DFT results

Within DFT (r2SCAN), a (221)-oriented B2 ScPd surface is found to have a specific surface energy of 1.45 J/m².

a (101̄1)-oriented SrCo₂F₆ surface (#162) was studied in HSE06, as a correction to r²SCAN+rVV10 (remark: about 0.9 eV more on a face of like energy), where its ionisation energy calculated with HSE06 equals 6.96 eV and its EA (HSE06, most stable surface) equals 1.89 eV.

Within r²SCAN+rVV10, SrBeSbH (#156) is found to have a calculated density of 4.81 g/cm^3, an energy above the convex hull of competing phases of -98 meV atom⁻¹ and an energy of cohesion of 3.49 eV per atom.

MnBe₂Si (#160) was studied in DFT (r2SCAN), where its E_form equals -0.03 eV per atom.

Within DFT (PBEsol), ZrTi4N6 (Cmcm) is found to have a B_0 of 268 GPa.

An interstitial Fe atom (Feᵢ) in Zr₂GeN (#194) was studied in DFT (r2SCAN), where its excess volume of the cell with one added Fe atom over the pristine cell equals 10.6 Å3 and its net spin moment change of the simulation cell after inserting one iron atom equals 1.51 Bohr magnetons.

Within DFT (r2SCAN), trinickel silicide (Ni₃Si) (#221) is found to have a B_0 of 241 GPa.

chalcopyrite copper gallium diselenide was studied in hybrid DFT (HSE06), where its V/N equals 22.2 Å3/atom. Experimentally, CuGaSe2 (I-42d) has a volume of 21.76 Å³/atom (293 K, diffraction).

Within hybrid DFT (HSE06), Bi₁₅Sc₁₆OsO₄₈ (#1) is found to have a computed bandgap energy of 2.11 eV.

YPt₂Sn (#194) was studied in r²SCAN+rVV10, where its B_0 equals 147 GPa.

Within DFT (r2SCAN), LiCoGa₅ (#123) is found to have a net magnetic moment μ of 0.00 μB per atom.

Within r²SCAN+rVV10, CsBSe₃ (#14) is found to have a calculated density of 4.48 g/cm^3, an energy above the convex hull of competing phases of -11 meV atom⁻¹ and an energy of cohesion of 3.74 eV per atom.

Within hybrid DFT (HSE06), Sr₁₆LaSc₃₁O₆₄ (#8) is found to have a computed band-gap energy (incl. SOC) of 4.46 eV.

Within DFT (r2SCAN), TlZn₃GaO₆ (#160) is found to have a modulus of rigidity (G) of 46 GPa and a modulus of elasticity of 127 GPa.

Within r²SCAN+rVV10, FeIn31Te16S32 (Cm) (remark: the magnetic order is undecided) is found to have a net magnetic moment μ of 0.06 μB per atom.

Within DFT (r2SCAN), sudburyite (palladium antimonide) (#194) is found to have a calculated density of 9.19 g/cm^3, an energy above the convex hull of competing phases of -33 meV atom⁻¹, an energy of cohesion of 3.75 eV per atom and a N(E_F) of 0.41 per eV per atom. Experimentally, PdSb (P63/mmc) has a density of 9.37 g/cm³ (sudburyite, directly measured).

Within the study of doping limits (r²SCAN+rVV10, against HSE06's band edges), CuAlSnS₄ (#74) is found to have an E_C − E_F at the n-type doping limit of -0.06 eV, an E_F − E_V at the p-type doping limit of 0.53 eV and a minimum of the electron and hole doping limits of -0.06 eV.

Cr₂Ni (#136) was studied in DFT (r2SCAN), where its net magnetic moment μ equals 0.00 μB per atom.

The (110) surface of MgHgTe2 (I-42d) was studied in HSE06, as a correction to r²SCAN+rVV10 (remark: about 0.3 eV more on a face of like energy), where its ionisation energy calculated with HSE06 equals 5.80 eV and its EA (HSE06, most stable surface) equals 4.03 eV.

Sc₄GeTe₄ (#12) was studied in r²SCAN+rVV10, where its net magnetic moment μ equals 0.00 μB per atom.

Within DFT (r2SCAN), T′-lanthanum cuprate is found to have a calculated density of 6.69 g/cm^3, an energy above the convex hull of competing phases of -7 meV atom⁻¹ and an energy of cohesion of 6.18 eV per atom. Experimentally, La2CuO4 (Cmce) has a density of 7.03 g/cm³ (single crystal, annealed in N2).

CuNi₉O₁₀ (#2) was studied in r²SCAN+U, where its elongation ratio of the Wulff shape equals 1.016, its flatness of the equilibrium crystal habit equals 1.05, its area fraction of the dominant facet family in the Wulff shape equals 35 %, its Wulff-averaged surface energy equals 1.05 J/m², its formation energy of a 5 nm nanoparticle equals -1.080 eV per atom and its ECS sphericity equals 0.81.

AgSbTe (C2/m) was studied in DFT (r2SCAN), where its E_form equals -0.04 eV per atom.

Zr₂TcAl (#123) was studied in DFT (r2SCAN), where its net magnetic moment μ equals 0.00 μB per atom.

Within r²SCAN+rVV10, In2AsSe (P-3m1) (no spin) is found to have a computed bandgap energy of 0.08 eV.

MgSiAsP (#24) was studied in r²SCAN+rVV10, where its V/N equals 21.9 Å3/atom.

Within DFT (r2SCAN), TmPt₂ (#227) is found to have a calculated density of 17.02 g/cm^3, an energy above the convex hull of competing phases of 71 meV atom⁻¹ and a N(E_F) of 0.56 per eV per atom.

In₂TeS₄ (#52) was studied in r²SCAN+rVV10, where its E_form equals -0.38 eV per atom.

Within DFT (r2SCAN), HoGa₃ (#194) is found to have a calculated density of 8.29 g/cm^3, an energy above the convex hull of competing phases of 11 meV atom⁻¹ and a N(E_F) of 0.27 per eV per atom. In experiments on HoGa3 (δ, β-PuAl3 type, P63/mmc), the density is 8.26 g/cm³ (X-ray diffraction).

Ag replacing Zn (Ag_Zn) in CdZn₂Se₃ (#9) was studied in the study of a defect (r²SCAN+rVV10, along one configuration coordinate), where its defect luminescence FWHM at 300 K equals 0.23 eV and its Huang–Rhys parameter S of the defect center equals 7.8.

Within DFT (r2SCAN), omega-phase zirconium (without spin polarization) is found to have a V/N of 23.1 Å3/atom. Experimentally, Zr (Im-3m) has a volume of 23.72 Å³/atom (diffraction).

Ag₄Al₃ (#71) was studied in DFT (r2SCAN), where its calculated density equals 7.44 g/cm^3, its energy above the convex hull of competing phases equals 11 meV atom⁻¹, its energy of cohesion equals 3.22 eV per atom and its N(E_F) equals 0.24 per eV per atom.